First-principles data

Calculations on L12 FePt₃ (+1.6% biaxial strain in the (001) plane, other dimensions held) with MEAM (force field) (remark: not the ground state) yield a strain energy per atom of 11.90 meV/atom and a mean in-plane stress σ_∥ (positive = tensile) of 8.027 GPa.

With optB88-vdW, we obtain for MnRhTe (F-43m) a lowest optical-branch frequency at the BZ center (negative for an imaginary mode) of 152.5 1/cm.

In the lab, KLaO2 (R-3m) shows a volume of 18.49 Å³/atom (diffraction). With HSE06, we obtain for hexagonal KLaO₂ (P6₃/mmc) a mean atomic volume of 19 A^3/atom.

Calculations on orthorhombic AgHfZr₂ (Cmmm) with mBEEF yield a density of states within about 0.4 eV of the Fermi energy of 0.803 states/eV per atom.

Calculations on trigonal F₆LiPdRb (P312) with GGA-PBEsol yield an elastic stiffness coefficient c33 of 44.40 GPa, an elastic stiffness coefficient c44 of 13.46 GPa, a polycrystalline Poisson's ratio ν (Hill average) of 0.305, a longitudinal acoustic velocity (polycrystalline average) of 3.467 km/s, an isotropic aggregate V_S of 1.837 km/s and a θ_D from elastic constants of 241.3 K.

Calculations on BaPt2Au3 (Cmmm) with PET-OMat-S (machine-learned potential) yield a formation energy from the elements of -0.5 eV atom⁻¹.

Calculations on rhombohedral AlCZr₂ (R3̄m) (on the lattice of Zr2GaC) with HSE06 yield a density of states within about 0.2 eV of the Fermi energy of 0.276 states/eV per atom and a mean Fermi velocity ⟨v_F⟩ of 6.060 10⁵ m/s.

Calculations on Mg4PtCu (I422) with PET-OMat-S (machine-learned potential) yield a bulk modulus of 65 GPa.